First-principles data

r2SCAN run on CaZn3SeTe3 (R3m) (remark: without LO-TO splitting) finished: highest zone-center phonon = 233 cm⁻¹
SevenNet-l3i5 (machine-learned potential) run on VSi₂ (vanadium silicide) (No. 70), -1% biaxial strain in the (100) plane (remark: without LO-TO splitting) finished: highest zone-center phonon = 455 cm⁻¹
r2SCAN run on ordered Si₀.₅Ge₀.₅ (No. 12) (remark: without LO-TO splitting) finished: highest zone-center phonon = 489 cm⁻¹; vs expt.: Si0.5Ge0.5 (diamond-type random alloy, Fd-3m): highest zone-centre phonon 490 cm⁻¹ (film, 300 K, Raman scattering)
PET-OMat-S (machine-learned potential) run on WO₃ (tungsten oxide) (No. 14) (remark: doubtful; without LO-TO splitting) finished: highest zone-center phonon = 1008 cm⁻¹
PBEsol run on In4SnSb (P4/mmm) (remark: without LO-TO splitting) finished: highest zone-center phonon = 98 cm⁻¹
r2SCAN run on Ga₂AlPAs₂ (No. 8) (remark: without LO-TO splitting) finished: highest zone-center phonon = 421 cm⁻¹
rigid-ion Morse (force field) run on hexagonal GeO₂ (remark: without LO-TO splitting) finished: highest zone-center phonon = 1041 cm⁻¹; vs expt.: highest zone-centre phonon 960 cm⁻¹ (Raman)
PBEsol run on RhPd (I41/amd) (remark: without LO-TO splitting) finished: highest zone-center phonon = 242 cm⁻¹